Mg2PdPtTe2 (space group P-4m2, No. 115) was studied in DFT (r2SCAN), where its heat of formation equals -0.73 eV per atom.
Within DFT (r2SCAN), ThAlSi (space group P-6m2) is found to have a shear elastic modulus of 52 GPa and a Young's modulus E of 133 GPa.
VO (space group Cmcm, No. 63) was studied in DFT (r2SCAN), where its volume equals 9.7 Å^3/atom. In the lab, VO (Fm-3m) shows a volume of 8.74 Å³/atom (diffraction).
Within hybrid DFT (HSE06), Lu2(SO4)3 (space group C2, No. 5) is found to have a computed minimum direct energy gap of 7.40 eV.
Cs5Tl2Mn2F11 (space group Amm2, No. 38) was studied in r²SCAN+U, where its theoretical density equals 5.34 g/cc.
Within DFT (r2SCAN), cubic pyrochlore Ca2Nb2O7 is found to have a net spin moment of 0.00 μ_B/atom.
Within hybrid DFT (HSE06), BaPdF4 (space group P42/mmc) is found to have a computed electronic band gap of 2.85 eV.
Li2BeCl4 (space group P-42m, No. 111) was studied in r²SCANh, where its computed electronic band gap equals 7.33 eV.
KNdRu4P4 (space group C2/m, No. 12) was studied in DFT-PBEsol, where its heat of formation equals -0.82 eV per atom.
Within hybrid DFT (HSE06), BaLu2S4 (space group Amm2, No. 38) is found to have a computed minimum direct energy gap of 2.72 eV.
Ba2Ca2Fe4O9 (space group P4/mmm, No. 123) was studied in DFT (r2SCAN), where its theoretical density equals 5.31 g/cc, its decomposition energy ΔEd (compound minus competing phases) equals 42 meV/atom and its crystal binding energy relative to isolated atoms equals 5.39 eV per atom.
filled skutterudite Fe4TlSb12 (double counting: fixed, kelvin: 600) was studied in PBEsol+DMFT at 600 K with a fixed double counting, where its magnetic-ion PDOS normalized to the total DOS at the poorer DMFT gap edge (0 when the gap is absent or determined by a wide band) equals 0.0 %.
Within DFT (r2SCAN), CuAsF5 (space group P21, No. 4) is found to have a largest atomic magnetic moment of 0.73 μB, a magnetization of 0.00 T and a magnetic energy difference ΔE = E_other − EFM (lowest-energy other order) of -33 meV per magnetic atom.
Within r²SCAN+rVV10, Nb2V2O7F5 (space group Cm, No. 8) (remark: the magnetic order is undecided) is found to have a net spin moment of 0.06 μ_B/atom.
Ra2YPaO6 (space group Fm-3m, No. 225) was studied in DFT (r2SCAN), where its heat of formation equals -3.58 eV per atom.
CeRu5Al4 (space group C2/m, No. 12) was studied in DFT (r2SCAN), where its heat of formation equals -0.61 eV per atom.